Task: estimate the PBEsol result for antifluorite Na2Te.
Answer: calculated band gap 2.0 eV

Task: estimate the HSE06 result for rhombohedral Al4C3 [R-3m] (uniaxial [0001] strain of +2.25%).
Answer: calculated band gap 2.1 eV
Experiment gives unstrained Al4C3 (R-3m) a band gap of 2.3 eV (single crystal, optical absorption).

Q: What does HSE06 give for Bi2Mg2Sr [P-3m1]?
A: The calculated band gap is 1.1 eV.

Q: What does HSE06@PBE give for α-KHF2 [I4/mcm] (at 16 GPa)?
A: The calculated band gap is 10.7 eV.

Q: What does revPBE+D3 give for BeO [P42/mnm] (+2.25% shear, axes [100] and [001])?
A: The calculated band gap is 7.3 eV.
Experimentally, unstrained BeO (wurtzite, P63mc) has a band gap of 10.6 eV.

Task: estimate the PBE0 result for ScLiS2 [R-3m] (under uniaxial strain of +2.25% in the [1-100] direction, other dimensions fixed).
Answer: calculated band gap 3.2 eV

Task: estimate the PBEsol+SOC result for ordered Ge0.25Si0.75 [P3m1] (uniaxial [0001] strain of -1.5%).
Answer: calculated band gap 0.2 eV

Task: estimate the PBE result for chalcopyrite ZnSiAs2.
Answer: calculated band gap 0.9 eV
When ZnSiAs2 (I-42d) is measured, the band gap is 1.7 eV.